Calculated properties

Task: estimate the HISS result for Cu2ZnZrS2Te2 in Fmm2 (at 4 GPa).
Answer: calculated smallest direct gap 2.099 eV

Q: What does N12-SX give for MgHfIrGa in F-43m?
A: The density of states within about 0.2 eV of the Fermi level is 0.283 states/eV per atom and the mean Fermi velocity is 5.273 10⁵ m/s.

Q: What does MACE-MPA-0 (machine-learned potential) give for Sr5CaO6 in No. 12?
A: The shear modulus (Hill average) is 58.32 GPa, the Young's modulus (Hill average) is 143.3 GPa, the Poisson's ratio (Hill average) is 0.228, the longitudinal speed of sound in a polycrystal is 5.951 km/s, the transverse speed of sound in a polycrystal is 3.531 km/s and the elastic Debye temperature is 452.9 K.

Q: What does r²SCAN+rVV10 give for CsCl-type calcium telluride (at p = 1.5 GPa)?
A: The volume is 29 Å³/atom.
In experiments on CaTe (Fm-3m) at ambient pressure, the volume is 31.93 Å³/atom (diffraction).

Q: What does HISS+SOC give for In7PAs6 in No. 160 (at p = 6 GPa)?
A: The volume is 25 Å³/atom.

Q: What does PBEsol+DMFT give for L10 FePt in P4/mmm?
A: The largest lasting moment of a d shell in the paramagnet is 2.676 μB and the largest instantaneous moment of a d shell is 2.876 μB.

Q: What does PBEsol give for Cs2PoI6 in No. 87?
A: The energy of formation is -1.1 eV/atom.

Task: estimate the HISS result for SrCaPb2O6 in No. 26.
Answer: calculated band gap 1.9 eV

Task: estimate the r2SCAN result for GaAl3SbAs3 in R3m.
Answer: calculated smallest direct gap 1.139 eV

Task: estimate the DD-RSH-CAM result for quicklime (under uniaxial strain of +3% in the [110] direction, other dimensions fixed).
Answer: calculated band gap 6.9 eV
When unstrained CaO (rocksalt, Fm-3m) is measured, the band gap is 6.9 eV.

Q: What does HSE06 give for Y2LaInO in No. 123?
A: The density of states within about 0.2 eV of the Fermi level is 0.568 states/eV per atom.

Task: estimate the PBEsol result for Al4NP2As in No. 25 (uniaxially strained by +1% along [001]) (remark: doubtful).
Answer: static permittivity 13

Task: estimate the r2SCAN result for YbCu2Si2 in I4/mmm (remark: doubtful: the average over energy may be far from the value at the Fermi level itself, and can even change the other way).
Answer: density of states within about 0.2 eV of the Fermi level 1.111 states/eV per atom

Q: What does TASK give for strontium hexafluorogermanate in No. 166?
A: The hole mass (harmonic mean over directions) is 2.947 m_e.

Q: What does r2SCAN give for wolframite-type NiMoO4 in P2/c (+2% biaxial strain in the (010) plane, other dimensions held) (remark: not the ground state; without LO-TO splitting)?
A: The top optical phonon is 818 cm-1.
Experimentally, unstrained NiMoO4 (P2/c) has a highest zone-centre phonon of 852 cm⁻¹ (polycrystal, 295 K, Raman spectroscopy).

Q: What does HSE06 give for RbCuCl2 in P4/nmm?
A: The calculated band gap is 3.2 eV.